Calculated properties

compound  space group  case  experimental value  theory  remark  result
Hf6Co4Cu5Au  Amm2  at 16 GPa  -  HSE06  -  atomic volume 14 Å³/atom
Cu2BiScSe4  Amm2, No. 38  -  -  PET-OMAD-S (machine-learned potential)  -  lowest zone-centre optic mode frequency (negative when imaginary) 22.22 cm⁻¹
YNiCu  Pmma, No. 51  -  -  rSCAN  doubtful: it includes the strain energy of another functional's geometry  formation enthalpy -0.3 eV per atom
CH3SiNO  Pnma  at 2 GPa  -  r2SCAN+D3(BJ)  -  atomic volume 11 Å³/atom
RhNiCu2Al4  Imm2, No. 44  -  -  PBEsol  -  DOS within ~0.4 eV of EF 0.315 states/eV per atom
Zr4NiGa  P4/mcc, No. 124  external pressure of 12 GPa  -  rev-vdW-DF2  -  DOS within ~0.4 eV of EF 1.128 states/eV per atom
Si2CGe  Cm  -1.5% biaxial strain in the (001) plane  -  r2SCAN  -  longest Si bond length in the first coordination shell 2.319 Å; strain component in the direction normal to (001) 0.871 %
kyanite (Al2SiO5)  -  ε_[010] = +1.5%, uniaxial  Al2SiO5 (P-1): a = 7.126, b = 7.852, c = 5.572 Å (single crystal, single-crystal X-ray diffraction, on the paper's own axes); unstrained Al2SiO5 (kyanite, P-1): density = 3.6 g/cm³ (specific gravity)  HSE06  -  a 5.568 Å; lattice constant b 7.232 Å; lattice constant c 7.835 Å; density ρ 3.634 g/cc; ⟨dNN⟩ 1.716 Å; minimum first-shell distance around Al 1.816 Å
Sr3Cu2Zn2As4  P-3m1, No. 164  -  -  PET-MAD-S 1.6 (machine-learned potential)  -  formation enthalpy -0.9 eV per atom
LaRhSi2  Cmcm, No. 63  ε_[010] = -1%, uniaxial  -  PBEsol+DMFT  -  maximum PM-phase persistent d-shell moment 0.044 μ_B; highest instantaneous on-site magnetic moment of the d electrons 1.153 μ_B; quasiparticle mass renormalisation 1.020
europium hydride chloride (EuHCl)  P4/nmm, No. 129  ε_[110] = -0.5%, uniaxial  unstrained EuHCl (PbFCl type, P4/nmm): a = 4.074, c = 6.896 Å  PBEsol  -  a 3.904 Å; lattice constant c 6.808 Å; density ρ 6.031 g/cc; ⟨dNN⟩ 2.570 Å; minimum first-shell distance around Eu 2.387 Å; longest Eu bond length in the first coordination shell 2.387 Å
In2AlN2Sb  P-3m1  -  -  HSE06  -  theoretical band gap 0.0 eV
Ga5Al3TeSe7  P3m1  at 6 GPa  -  HSE06+D3  -  theoretical direct gap Eg,dir 1.712 eV; reciprocal of the direction-averaged inverse hole effective mass 0.274 m_e
NbRh  P4/mmm  -  band gap = 0 eV (L1_0, a metal, no gap)  LDA (VWN)  -  theoretical band gap 0.0 eV
Ti3Pt2NiSi3  P3m1, No. 156  -  -  PBEsol  -  CBM effective mass 1.84 m_e
BaSn  P63/mmc, No. 194  -  -  HSE06  doubtful: it includes the strain energy of another functional's geometry  formation enthalpy -0.5 eV per atom